DFT results

Pu4CeCo3 (I4/mcm) was studied in DFT-PBEsol (remark: doubtful), where its volume equals 18 Å³ per atom. When it is measured, the volume is 19.37 Å³/atom (diffraction).

Within PET-MAD-S 1.6 (machine-learned potential), tetragonal RbAgC₂ (P4₂/mmc, no. 131) is found to have a volume of 27 Å³ per atom.